Computed values

Experiment gives CrO2 (P42/mnm) a volume of 9.50 Å³/atom (diffraction).
Task: estimate the PET-OMat-S (machine-learned potential) result for rutile-type CrO2.
Answer: average volume per atom 10.0 Å^3/atom